Simulation summary

delafossite LaCuO2 in No. 166 by HSE -> cell volume per atom 18.1 Å3/atom; vs measured: volume = 18.10 Å³/atom (diffraction)
Rh1 Ti5 in No. 123 by r²SCAN -> mass per unit volume 5.77 g/cm³, E_compound − E_competing phases 50 meV/atom, cohesive energy of the solid 5.09 eV/atom, electronic DOS g(E_F) 0.78 per eV per atom
As7 O24 Pr1 Ti6 in No. 1, (001)-oriented surface by r²SCAN (remark: may be polar) -> surface energy γ 0.88 J/m2
ScCoGe in Pnma by r²SCAN -> elongation of the Wulff shape 1.18, Wulff shape flatness 1.07, area fraction of the dominant facet family in the Wulff shape 36 %, Wulff-shape surface energy Σγ_hkl A_hkl/ΣA_hkl 1.627 J/m2, formation energy of a 5 nm nanoparticle -0.484 eV/atom, sphericity of the equilibrium crystal shape 0.93
B3 Hf1 Nb1 in No. 63 by r²SCAN -> cell volume per atom 10.5 Å3/atom
Ag1 Co1 Zr4 in No. 124, (110)-oriented surface, ISPIN = 1 by r²SCAN -> surface energy γ 1.42 J/m2
defect chalcopyrite zinc gallium sulfide in No. 82 by HSE -> calculated smallest direct gap 3.59 eV
As1 Nb3 Te3 in No. 176 by GGA-PBEsol -> cell volume per atom 23.5 Å3/atom